compound	space group	method	result	measured
GaK₂NaP₂	#72	DFT-HSE06	calculated direct gap Eg^dir 2.12 eV; calculated band gap including spin-orbit coupling 2.11 eV; density ρ 2.52 g/cm³; decomposition energy (negative if stable) -46 meV/atom	density = 2.521 g/cm³ (orthorhombic, X-ray density)
WSb2O6	P-1	DFT-HSE06	calculated direct gap Eg^dir 2.46 eV; calculated band gap including spin-orbit coupling 2.44 eV	WSb2O6 (P-1): band gap = 2.42 eV (nanostructure, UV-vis absorption edge of a suspension), band gap = 2.38 eV (nanostructure, UV-vis absorption edge of a suspension)
AgFeMo2O8	C2/m	r2SCAN+rVV10	calculated direct gap Eg^dir 1.04 eV	-
SrV2O5	Pmmn	DFT-HSE06	calculated direct gap Eg^dir 3.33 eV	-